Calculated properties

hexagonal LaCsO₂ [P6₃/mmc, hexagonal] by r2SCAN+rVV10 -> atomic volume 20.8 Å³ per atom
orthorhombic Sc₇PbB₁₂Bi [Pmm2, orthorhombic] by r2SCAN+rVV10 -> atomic volume 12.4 Å³ per atom
tetragonal SnTiO₃ by DFT-r2SCAN -> atomic volume 13.3 Å³ per atom
cubic Zn₃Sr₄Si₃O₁₃ [P-43n, cubic] by DFT-r2SCAN -> atomic volume 16.5 Å³ per atom
tetragonal Ta₄₁Sb₈Se₈ [P4/mmm, tetragonal] by DFT-r2SCAN -> atomic volume 20.9 Å³ per atom
Ni2InSn2Sb [R-3m] by DFT-PBEsol -> atomic volume 19.8 Å³ per atom
orthorhombic AlTh₂C [Pmma, orthorhombic], non-spin-polarized by DFT-r2SCAN -> atomic volume 23.9 Å³ per atom
Sr3Sn2O7 [Cmcm] by DFT-r2SCAN -> atomic volume 14.2 Å³ per atom [observed: volume = 14.12 Å³/atom (diffraction)]
rhombohedral ZnHoPO [R-3m, rhombohedral] by DFT-r2SCAN -> atomic volume 16.1 Å³ per atom
cubic Ga₆Zr₂H [Fm-3m, cubic], non-spin-polarized by DFT-r2SCAN -> atomic volume 15.7 Å³ per atom
trigonal SnTi₃KSb₂ [P-3m1, trigonal] by r2SCAN+rVV10 -> atomic volume 25.1 Å³ per atom
rhombohedral NiHfB₂O₆ [R-3, rhombohedral] by DFT-r2SCAN -> atomic volume 9.6 Å³ per atom
cubic Cd₃Ni₂Zr [Fd-3m, cubic] by DFT-r2SCAN -> atomic volume 17.4 Å³ per atom
tetragonal Ni₂NaSi₂ [I4/mmm, tetragonal] by DFT-r2SCAN -> atomic volume 14.5 Å³ per atom
cubic Be₄CuPt [F-43m, cubic] by DFT-r2SCAN -> atomic volume 9.4 Å³ per atom
Na4Ag2MnCl8 [P4/nmm] by r2SCAN+rVV10 -> atomic volume 22.4 Å³ per atom
tetragonal Al₃CuNi [I4mm, tetragonal] by DFT-r2SCAN -> atomic volume 13.2 Å³ per atom
K24Ir8O33 [Cmm2] by DFT-r2SCAN -> atomic volume 17.7 Å³ per atom
tetragonal BiIr₄W [I4/mmm, tetragonal] by DFT-r2SCAN -> atomic volume 18.1 Å³ per atom
orthorhombic TaOI₂ [Pmmn, orthorhombic] by DFT-HSE06 -> atomic volume 30.0 Å³ per atom [observed: TaOI2 (C2/m): volume = 26.61 Å³/atom (293 K, diffraction)]
cubic HgCsBr₃ [Pm-3m, cubic] by r2SCAN+rVV10 -> atomic volume 34.2 Å³ per atom [observed: volume = 38.42 Å³/atom (diffraction)]
tetragonal BeCu₂SiTe₄ [I-4, tetragonal] by r2SCAN+rVV10 -> atomic volume 24.7 Å³ per atom
monoclinic InSc₂Au₂AgO₆ [C2/m, monoclinic] by DFT-r2SCAN -> atomic volume 14.1 Å³ per atom
hexagonal MgRbSb [P6₃/mmc, hexagonal] by DFT-r2SCAN -> atomic volume 37.7 Å³ per atom